PBEsol run on ordered MgS0.5Se0.5 (P-4m2), +1.6% [001] uniaxial strain, lateral dimensions fixed (remark: without LO-TO splitting) finished: maximum zone-center phonon frequency (no LO-TO splitting) = 324 cm-1
PET-MAD-S 1.6 (machine-learned potential) run on Sn3C3Si2 (P3m1) (remark: without LO-TO splitting) finished: maximum zone-center phonon frequency (no LO-TO splitting) = 643 cm-1
PBE run on In2GeHfO7 (Cm) (remark: without LO-TO splitting) finished: maximum zone-center phonon frequency (no LO-TO splitting) = 915 cm-1
PBEsol run on TiSe (P63/mmc), +1.2% equibiaxial strain in (0001) (remark: without LO-TO splitting) finished: maximum zone-center phonon frequency (no LO-TO splitting) = 265 cm-1
rev-vdW-DF2 run on ordered PbS0.5Se0.5 (Amm2) (remark: without LO-TO splitting) finished: maximum zone-center phonon frequency (no LO-TO splitting) = 204 cm-1
PET-OMat-S (machine-learned potential) run on Si (C2/m) (remark: without LO-TO splitting) finished: maximum zone-center phonon frequency (no LO-TO splitting) = 522 cm-1; vs experiment: Si (diamond, Fd-3m): highest zone-centre phonon = 521 cm⁻¹ (Raman scattering)
r²SCAN run on B1 PbSe (remark: without LO-TO splitting) finished: maximum zone-center phonon frequency (no LO-TO splitting) = 32 cm-1; vs experiment: zone-centre TO phonon = 44 cm⁻¹ (300 K)
PBE run on chalcopyrite CuGaSe2 (I-42d), pressurized to 2 GPa (remark: without LO-TO splitting) finished: maximum zone-center phonon frequency (no LO-TO splitting) = 241 cm-1; vs experiment: CuGaSe2 (I-42d) at ambient pressure: highest zone-centre phonon = 257 cm⁻¹ (polarised infrared reflectivity)
PBE run on galena (PbS) (Fm-3m) (remark: without LO-TO splitting) finished: maximum zone-center phonon frequency (no LO-TO splitting) = 45 cm-1; vs experiment: highest zone-centre phonon = 65.04 cm⁻¹ (300 K, zone-centre TO phonon)
PBEsol run on omeiite (OsAs2) (remark: without LO-TO splitting) finished: maximum zone-center phonon frequency (no LO-TO splitting) = 324 cm-1
LDA run on cubic LaAlO3 (Pm-3m) (remark: without LO-TO splitting) finished: maximum zone-center phonon frequency (no LO-TO splitting) = 702 cm-1
PBE run on MgLi2SiS4 (Pmn21) (remark: without LO-TO splitting) finished: maximum zone-center phonon frequency (no LO-TO splitting) = 520 cm-1
r²SCAN run on ThPd2Si2 (I4/mmm), +0.8% equibiaxial strain in (001) (remark: without LO-TO splitting) finished: maximum zone-center phonon frequency (no LO-TO splitting) = 408 cm-1
PBEsol+D3(BJ) run on ordered In0.5Ga0.5Se (R3m) (remark: without LO-TO splitting) finished: maximum zone-center phonon frequency (no LO-TO splitting) = 276 cm-1
PET-OMat-S (machine-learned potential) run on ordered TiCl1.5Br1.5, 2D slab (remark: without LO-TO splitting) finished: maximum zone-center phonon frequency (no LO-TO splitting) = 335 cm-1
PBEsol run on TlSe-type TlInS2 (remark: without LO-TO splitting) finished: maximum zone-center phonon frequency (no LO-TO splitting) = 332 cm-1